Computed values

Crystal  Symmetry  Case  Theory  Remark  Result  measured
half-Heusler BiLuNi  -  -0.5% biaxial strain in the (001) plane  MACE-MPA-0+D3(BJ) (machine-learned potential)  without LO-TO splitting  ω_max(Γ) 171 1/cm  -
Pb2SSe  R-3m  -  DFT-PBE  -  mean atomic volume 28.4 Å³/atom  -
YCuSe2  P21/c  +3% biaxial strain in the (100) plane  PET-OMat-S+D3(BJ) (machine-learned potential)  -  energy difference ΔE with respect to the unstrained lattice 13.14 meV per atom; average in-plane stress (σxx + σyy)/2 (tensile > 0) 3.291 GPa  -
Fe6MnPt  Cmmm  at 3 GPa  DFT-PBE  -  magnetic moment 2.12 μB per atom  -
HgSSeZn  P3m1  -3.6% biaxial strain in the (10-10) plane  Stillinger-Weber (force field)  -  energy difference ΔE with respect to the unstrained lattice 21.69 meV per atom; average in-plane stress (σxx + σyy)/2 (tensile > 0) -4.082 GPa  -
K4PbI6  Pbam  +3% uniaxial strain along [001]  HSE06@PBE  -  calculated bandgap energy 3.70 eV  -
CoMn  Pm-3m  -  MEAM (force field)  -  G_VRH 32.47 GPa; E_Hill 91.78 GPa; single-crystal elastic constant C11 181.3 GPa; single-crystal elastic constant C12 174.6 GPa; single-crystal elastic constant C44 92.63 GPa; polycrystalline Poisson's ratio ν (Hill average) 0.413  -
CoH3Ru  Cmcm  -  DFT-PBE  -  N(E) within ~0.2 eV of EF 0.705 states/eV per atom; spin polarization P close to the Fermi level -62.32 %; largest local spin magnetic moment μ_spin 1.444 μ_B  -
CdMn3Te4  P-3m1  at 3 GPa  DFT-PBE  -  calculated bandgap energy 0.00 eV  -
AlCdGaSe4  I-4  -  DFT-PBEsol  -  mean atomic volume 25.3 Å³/atom  -
monoclinic AlNbO4  -  -  RPBE  doubtful  conduction-band effective mass 1.40 m₀  -
Cl6CsRbS  P4_2/mmc  -  WC  -  mean atomic volume 27.6 Å³/atom  -
rock-salt NaF  Fm-3m  at 4 GPa  rSCAN  -  mean atomic volume 11.4 Å³/atom  NaF (Fm-3m) at ambient pressure: volume 12.44 Å³/atom (303 K, diffraction)
S8Sn2TiZr  -  sheet, -1.5% biaxial strain in its plane  DFT-HSE06  -  ionisation energy 6.96 eV  -
Ge3Si5Ti8  P2/m  +1.5% biaxial strain in the (001) plane  DFT-PBEsol  -  maximum distance from Ti to its first-shell neighbors 3.042 angstrom; out-of-plane strain ε⊥ for the (001) orientation -1.524 %  -
Cl3NaTl  Fm-3m  -  DFT-PBEsol  -  calculated bandgap energy 0.56 eV  -